Computed values

| Crystal | Space group | Case | measured | Method | Remark | Result |
|---|---|---|---|---|---|---|
| InAlO₂ | I4mm, #107 | -2% uniaxial deformation along [110] | - | DD-r2SCANH | - | calculated smallest valence-to-conduction band gap at the same k-point 4.613 eV |
| V5Mo | P-3m1 | +2.4% biaxial strain in the (0001) plane, other dimensions held | - | HSE06 | without LO-TO splitting | maximum zone-center phonon frequency (no LO-TO splitting) 274 cm⁻¹ |
| Ti₂LaSrO₆ | I-42m, #121 | - | - | MACE-MPA-0 (machine-learned potential) | - | formation enthalpy -3.4 eV atom⁻¹ |
| AlScN₂ | I4₁/amd, #141 | -3% equibiaxial strain in (110) | - | PBEsol | - | V/N 9 Å³/atom |
| CuAuRb₂Te₂ | P-6m2, #187 | - | - | r2SCAN | - | V/N 33 Å³/atom |
| Sb₃Se₂ | R-3m, #166 | -3.6% (0001) biaxial strain, out-of-plane dimension fixed | - | SevenNet-l3i5 (machine-learned potential) | - | strain energy Es 24.42 meV atom⁻¹; ⟨σ∥⟩ (tension positive) -4.122 GPa |
| Sc₂Ba₃O₇ | I4/mmm, #139 | - | - | r2SCAN | - | cell parameter a 4.172 Å; c-axis length 21.66 Å; density 5.406 g/cm3; mean nearest-neighbor separation 2.257 Å |
| InGaZnO4 | R3m | -0.75% uniaxial strain along [1-100] | unstrained InGaZnO4 (R-3m): band gap 3.27 eV (powder, optical gap) | r2SCAN | - | calculated energy band gap 1.8 eV |
| Ca2Fe2OS2F2 | I4/mmm | - | - | PBEsol | - | magnetic moment 0.7 Bohr magnetons per atom |
| Al₂Ni | Immm, #71 | - | - | LDA | doubtful: it includes the strain energy of another functional's geometry | formation enthalpy -0.4 eV atom⁻¹ |
| Ag3VS2Te2 | Cmm2 | - | - | r2SCAN | - | lowest zone-center optical phonon frequency (negative if imaginary) 33.16 cm⁻¹; direction-averaged lattice contribution to the thermal conductivity at 300 K 1.613 W/(m K); average lattice thermal conductivity of the isotopically pure crystal at 300 K 1.617 W/(m K) |
| SnInAs | F-43m, #216 | - | - | LDA | - | formation enthalpy 0.2 eV atom⁻¹ |
| Ni₂Co₄ScLaC₂ | I4/mmm, #139 | - | - | r2SCAN | doubtful: the cell and its end members may not have kept one structure | mixing enthalpy with respect to P4/mmm ScCo₂NiC and P4/mmm LaCo₂NiC 27.46 meV atom⁻¹ |
| Zn₂Pd₂MgBa | P-3m1, #164 | - | - | AM05 | - | V/N 21 Å³/atom |
| ScPd2Zn | P4/mmm | - | - | PET-OMat-S (machine-learned potential) | - | elastic stiffness coefficient c44 29.10 GPa; VRH Poisson's ratio 0.403; polycrystalline P-wave velocity 4.282 km/s; polycrystalline transverse sound velocity 1.723 km/s; Debye temperature from elastic constants 229.4 K |
| TiSiC₂ | P6₃mc, #186 | -4.5% equibiaxial strain in (10-10) | - | DD-r2SCANH | - | calculated energy band gap 1.5 eV |
| Ag2HgSnS4 | I-42m | -1% uniaxial strain along [001] | - | PBEsol | - | V/N 24 Å³/atom |
| AgNa₂RbSO | Pmn2₁, #31 | - | - | r2SCAN+D3(BJ) | - | average electronic part of the relative permittivity 3.414; long-wavelength refractive index n∞ averaged over polarisation directions 1.848 |
| LaCa₂P₂ | R-3m, #166 | - | - | r2SCAN+D3(BJ) | - | V/N 32 Å³/atom |
| Pt₃Ti₂ | C2/m, #12 | - | - | HSE06 | - | V/N 15 Å³/atom |
| CsSiS₃ | P-1, #2 | - | - | r2SCAN0 | - | calculated energy band gap 4.2 eV |
| Ga5AlP2As4 | R3 | - | - | GFN1-xTB (tight binding) | - | arithmetic mean of the Voigt and Reuss shear moduli 31.32 GPa; Hill-averaged Young's modulus 79.23 GPa; elastic stiffness coefficient c11 103.4 GPa; elastic stiffness coefficient c12 37.84 GPa; elastic stiffness coefficient c13 24.52 GPa; elastic stiffness coefficient c33 124.7 GPa |
| CrK₂H₅ | P4/mmm, #123 | - | - | r2SCAN | not the ground state; doubtful | electron band mass 0.77 m0 |
| ZnMg₃O₂S₂ | C2, #5 | - | - | PBEsol | - | bulk modulus K 88 GPa |
| ScBC | P63/mmc | - | - | r2SCAN | - | 300 K lattice-scattering resistivity in the basal plane 6.266 micro-ohm cm; c-axis ρe-ph at 300 K 7.126 micro-ohm cm; electron-phonon coupling constant λ 0.178; electronic mean free path ℓ at 300 K 30.36 nm |
| BeCdHgSe3 | P3m1 | - | - | PET-OMat-S (machine-learned potential) | - | elastic stiffness coefficient c44 18.00 GPa; VRH Poisson's ratio 0.343; polycrystalline P-wave velocity 3.458 km/s; polycrystalline transverse sound velocity 1.689 km/s; Debye temperature from elastic constants 191.2 K |
| GaKO₂ | I-42d, #122 | - | - | PBEsol | - | formation enthalpy -1.9 eV atom⁻¹ |
| Mo8Al3B | P422 | - | - | LAK | - | DOS near EF (about ±0.4 eV) 0.614 states/eV per atom |
| Al2Ga2GeAs2Se | C2 | - | - | evGW0@r2SCAN | - | calculated energy band gap 1.8 eV |
| Mg₂Be₂Se₃Te | R3m, #160 | - | - | r2SCAN | without LO-TO splitting | maximum zone-center phonon frequency (no LO-TO splitting) 550 cm⁻¹ |
| Cd₃As₂O₈ | P-1, #2 | - | - | HSEsol | - | bulk modulus K 60 GPa |
| Pd8Al | I4/mmm | - | - | r2SCAN | - | cell parameter a 8.271 Å; c-axis length 3.869 Å; density 11.02 g/cm3; mean nearest-neighbor separation 2.716 Å |